DFT results

compound, symmetry, system, theory, calculated VBM–CBM gap [eV], measured
Sb4Se3SI4, Pm, -2% uniaxial strain along [100], LDA, 1.18, -
defect chalcopyrite ZnGa2S4, I-4, -, HSE06@PBE, 3.55, -
monoclinic In2GaAl3N6, Cm, -, HSE06@PBE, 2.71, -
Li2TaNbO6, C2, -1.5% biaxial strain in the (001) plane, HSE06@PBE, 5.69, -
ZrMo2O8, -, "sheet, +0.8% uniaxial strain in its plane, at right angles to a shortest lattice vector", PBEsol, 3.27, -
monoclinic Ga3AlP4, Cm, "biaxially strained by +3% in the (001) plane, cell otherwise fixed", HSE06@PBE, 1.84, -
triclinic Ga2ScAlO6, P1, "biaxially strained by +1.5% in the (100) plane, cell otherwise fixed", LDA, 2.82, -
Pb2SnTiO6, Pmm2, +2.25% shear strain between [100] and [010], revPBE, 1.98, -
hexagonal niobium phosphide, P-6m2, "biaxially strained by +1.5% in the (0001) plane, cell otherwise fixed", MS2, 0.00, "unstrained NbP (non-centrosymmetric tetragonal, I41md): band gap = 0 eV (metallic, no gap)"
aluminum nitride, -, under 12 GPa pressure, HSEsol, 5.85, "AlN (adamantine, P63mc) at ambient pressure: band gap = 6.2 eV (300 K)"
ZnBAlS4, I-4, -, PBE, 3.02, -
silicon, -, -, B3LYP, 2.00, band gap = 1.11 eV (300 K)
orthorhombic InAuO, Cmme, -, LAK, 0.00, -
tetragonal CdHgBr2I2, P-4m2, "biaxially strained by +3% in the (001) plane, cell otherwise fixed", HSE06@PBE, 2.11, -
cubic Li8SeS3, Pm-3m, -, r2SCAN, 3.57, -
cubic cobalt monogermanide, -, under 15 GPa pressure, HSE03, 0.00, "CoGe (P213) at ambient pressure: band gap = 0 eV (metallic, no gap)"